First-principles data

| formula | space group | case | method | remark | result | measured |
|---|---|---|---|---|---|---|
| alpha-lithium aluminum oxide | - | - | DFT (PBEsol) | - | D_calc 3.401 g cm⁻³; ⟨d_NN⟩ 1.961 angstrom; a-axis lattice constant 2.803 angstrom; lattice constant c 14.19 angstrom; mean distance d_avg of the 6 nearest atoms from the Al site 1.915 angstrom | density 3.4 g/cm³ (α, theoretical density), a = 2.801, c = 14.214 Å (α, NaHF2 type) |
| tetragonal ruthenium(IV) oxide (RuO2) | P42/mnm | - | DFT (PBEsol) | - | near-Fermi-level density of states (DOS, window half-width ≈ 0.2 eV) 0.564 states/eV per atom; Hill shear modulus 97.63 GPa; Young's modulus (Voigt–Reuss–Hill average) 262.9 GPa; C11 314.8 GPa; C12 270.4 GPa; C13 216.7 GPa | - |
| Ba2YNi3O7 | Pmmm | - | PBE+U | - | magnetic moment 0.39 μ_B/atom | - |
| cubic thoria (ThO2) | Fm-3m | shear strain of +5.4% between the [001] and [110] directions | PET-MAD-S 1.6 (machine-learned potential) | - | elastic strain energy 7.339 meV per atom; shear stress 2.731 GPa | - |
| orthorhombic potassium niobate | - | shear strain of +1.5% between the [100] and [010] directions | rSCAN | - | theoretical bandgap energy 2.69 eV | - |
| orthorhombic Li4Cl3Br | Cmmm | -3% [100] uniaxial strain | revPBE | without LO-TO splitting | highest optical phonon frequency at Γ 384 cm⁻¹ | - |
| monoclinic Mn2Rh2SbIn3 | Pm | - | DFT (PBE) | - | mean distance d_avg of the 6 nearest atoms from the In site 2.811 angstrom | - |
| SiGe | Cm | +1.5% uniaxial strain along [100] | DFT (PBEsol) | - | longest Ge bond length in the first coordination shell 2.485 angstrom; mean transverse normal strain -0.300 % | - |
| tetragonal In2GaAs3 | I-4m2 | -1.5% (001) biaxial strain | PET-OMAD-S (machine-learned potential) | - | elastic strain energy 2.990 meV per atom; direction-averaged in-plane stress σ_ip (positive for tension) -1.226 GPa | - |
| 3C-silicon carbide | F-43m | - | DFT-LDA | - | volume 10.2 Å³ per atom | volume 10.35 Å³/atom (diffraction) |
| rock-salt yttrium nitride | - | - | DFT-LDA | doubtful: it includes the strain energy of another functional's geometry | formation energy from the elements -2.11 eV per atom | formation enthalpy -71.5 kcal/mol (fcc, 298 K) |
| monoclinic VPt3Se8 | P2/m | - | DFT (PBE) | - | near-Fermi-level density of states (DOS, window half-width ≈ 0.4 eV) 0.391 states/eV per atom; spin polarization ratio near the Fermi energy 49.21 %; largest atomic spin magnetic moment 1.452 μB | - |
| tetragonal Eu2FeGa8 | P4/mmm | - | PBE+U | - | formation energy from the elements -0.26 eV per atom | - |
| AgCd2GaS4 | Pmn21 | - | DFT (PBE) | doubtful: it includes the strain energy of another functional's geometry | formation energy from the elements -0.57 eV per atom | - |
| orthorhombic BeCo2O3 | Imm2 | -2% (001) biaxial strain | DFT (PBE) | - | magnetic moment 0.00 μ_B/atom | - |
| monoclinic CdMnTe2 | Cm | - | PBEsol0 | - | magnetic moment 0.00 μ_B/atom | - |
| IrSi2 | Fm-3m | +2.4% uniaxial strain along [001] | PET-OMAD-S (machine-learned potential) | - | elastic strain energy 1.790 meV per atom; applied uniaxial stress (σ > 0 for tension) 1.408 GPa | - |
| rhombohedral chromium(III) selenide (Cr2Se3) | R-3 | - | DFT (PBEsol) | - | magnetic moment 0.00 μ_B/atom | - |
| rock-salt lead telluride | Fm-3m | - | DFT (PBEsol) | - | D_calc 8.343 g cm⁻³; ⟨d_NN⟩ 3.218 angstrom; a-axis lattice constant 6.436 angstrom; mean distance d_avg of the 6 nearest atoms from the Pb site 3.218 angstrom | density 8.1 g/cm³, a = 6.452 Å (300 K) |
| monoclinic zinc metavanadate (ZnV2O6) | C2 | - | DFT-LDA | doubtful: this method may have relaxed the cell to another structure than the given one | CBM effective mass 3.71 mₑ | - |
| Nb6AlSb | Pm-3 | - | PBE+D2 | - | near-Fermi-level density of states (DOS, window half-width ≈ 0.2 eV) 1.349 states/eV per atom | - |
| trigonal Sn5Zn3S7Se | P3m1 | - | PET-OMat-S (machine-learned potential) | - | volume 29.3 Å³ per atom | - |
| tetragonal Rb2ScAgCl6 | P4/mmm | - | DFT (PBE) | doubtful: it includes the strain energy of another functional's geometry | formation energy from the elements -1.78 eV per atom | - |
| tetragonal PtGe3Se3Te | P4/mmm | - | DFT (r2SCAN) | - | volume 21.5 Å³ per atom | - |